Calculated properties

Crystal; Symmetry; Case; Functional; Remark; Highest zone-center phonon [cm⁻¹]; expt.
CuPt-ordered InGaP2; R3m; -1.5% biaxial strain in the (0001) plane; GGA-PBEsol; without LO-TO splitting; 358; unstrained InGaP2 (alloy, F-43m): highest zone-centre phonon = 372 cm⁻¹ (infrared transmission)
Ga2CS; P3m1, no. 156; +3.6% biaxial strain parallel to (10-10); GGA-PBEsol; without LO-TO splitting; 607; -
Ga2CO; P-6m2, no. 187; -; GGA-PBE; without LO-TO splitting; 500; -
InBN2; P-4m2; +1% uniaxial strain along [110]; DFT-LDA; without LO-TO splitting; 893; -
wurtzite CdTe; P63mc, no. 186; -; SevenNet-l3i5+D3(BJ) (machine-learned potential); without LO-TO splitting; 145; CdTe (F-43m): highest zone-centre phonon = 141 cm⁻¹ (Raman scattering)
Y3Al2BN6; P3m1, no. 156; -; PET-OMAD-S (machine-learned potential); without LO-TO splitting; 1205; -
Cd2HgZnS4; P3m1; -; Stillinger-Weber (force field); without LO-TO splitting; 445; -
zinc-blende InP; F-43m; +2% biaxial strain in the (001) plane, other dimensions held; GFN1-xTB (tight binding); without LO-TO splitting; 311; unstrained InP (zinc blende, F-43m): highest zone-centre phonon = 305 cm⁻¹ (single crystal, 300 K, Raman scattering)